First-principles data

rVV10 run on TiPt2Se6 (space group P-3m1) finished: average volume per atom = 22.4 Å3/atom
LDA (VWN) run on TaGa2Co (space group F222) finished: mean density of states in a window of roughly ±0.4 eV centred on EF = 0.715 states/eV per atom
DFT (r2SCAN) run on MoTaNb2 (space group Cmm2, No. 35) finished: calculated band-gap energy = 0.00 eV
PET-OMat-S (machine-learned potential) run on CdHf2C (space group R-3m, No. 166) finished: ΔHf = -0.63 eV/atom
AM05 run on Au4W (space group R-3m, No. 166) finished: mean density of states in a window of roughly ±0.2 eV centred on EF = 0.507 states/eV per atom
r2SCAN+SOC run on Cd2CaK2Te4 (space group C2/m, No. 12) finished: average volume per atom = 35.2 Å3/atom
Stillinger-Weber (force field) run on Cd5ZnS4Se2 (space group P3m1) finished: B0 = 65 GPa
PET-MAD-S 1.6 (machine-learned potential) run on CdAt2 (space group I-42d, No. 122) finished: average volume per atom = 43.7 Å3/atom
vdW-DF run on Zn3AuSr (space group Fmm2, No. 42) finished: mean density of states in a window of roughly ±0.4 eV centred on EF = 0.486 states/eV per atom
DFT (r2SCAN) run on Li6SbAs (space group P4/nmm), 2 + 2 superlattice (remark: doubtful) finished: a = 4.462 angstrom
vdW-DF3-opt1 run on Al2GaPAs2 (space group I-4m2, No. 119), +2% strain applied along the [001] axis finished: strain-induced change in total energy = 2.164 meV per atom, tension-positive uniaxial stress = 1.609 GPa
PET-OMat-S (machine-learned potential) run on indium(I) chloride (space group P6_3/mmc, No. 194) finished: average volume per atom = 41.1 Å3/atom [experimental value: InCl (P213): volume 29.56 Å³/atom (diffraction)]
vdW-DF-cx run on Sc2AsPSe6Te2 (space group P1, No. 1) finished: harmonic average of the effective mass of holes over crystal directions = 0.550 m_0
DFT (r2SCAN) run on two-layer pseudowollastonite (calcium metasilicate), +2% (001) biaxial strain, out-of-plane dimension fixed finished: min. optical phonon freq. at Γ (imag. as negative) = 55.79 cm-1, ⟨ε∞⟩ = 2.681, static refractive index n(0) averaged over directions = 1.637 [experimental value: unstrained CaSiO3 (α, pseudowollastonite, C2/c): refractive index 1.615]
PET-OMat-S+D3(BJ) (machine-learned potential) run on Mg5SrSb4 (space group P-3m1, No. 164) finished: GH = 20.88 GPa, VRH-averaged elastic modulus E = 54.24 GPa, second-order elastic constant C11 = 74.22 GPa, second-order elastic constant C12 = 40.30 GPa, second-order elastic constant C13 = 26.06 GPa, second-order elastic constant C33 = 72.89 GPa
DFT (PBEsol) run on TaTi3C2N2 (space group P4/mmm) finished: calculated band-gap energy = 0.00 eV
DFT (r2SCAN) run on PbSe2 (space group I4/mcm), +1.5% biaxial strain in the (001) plane, other dimensions held (remark: doubtful: the gap is so narrow that the bands may be crossed or inverted) finished: calculated band-gap energy = 0.03 eV
DFT (PBEsol) run on Al2Sr (space group P6/mmm, No. 191) finished: ρλ perpendicular to the c-axis = 18.52 10⁻¹⁶ Ω m², (ρλ)_c = 9.142 10⁻¹⁶ Ω m²
DFT (PBEsol) run on CuBaAs2 (space group R-3m, No. 166) finished: ΔHf = -0.41 eV/atom
PET-OMAD-S (machine-learned potential) run on La2Pd2GeAs (space group P-6m2), at 1 GPa finished: min. optical phonon freq. at Γ (imag. as negative) = -46.54 cm-1
GFN1-xTB (tight binding) run on anatase TiO2 (space group I41/amd), +1.6% uniaxial strain along [001], other dimensions held finished: min. optical phonon freq. at Γ (imag. as negative) = -93.94 cm-1
DFT (PBEsol) run on CaSr3S3O (space group Amm2, No. 38) finished: B0 = 39 GPa
DFT (PBEsol) run on ScPdAs (space group F-43m) finished: harmonic average of the effective mass of holes over crystal directions = 0.212 m_0, GH = 43.64 GPa, VRH-averaged elastic modulus E = 116.8 GPa, second-order elastic constant C11 = 156.0 GPa, second-order elastic constant C12 = 102.2 GPa
PET-OMAD-S (machine-learned potential) run on tetragonal YC2 (space group I4/mmm) (remark: without LO-TO splitting) finished: maximum zone-center phonon frequency (no LO-TO splitting) = 1639 cm-1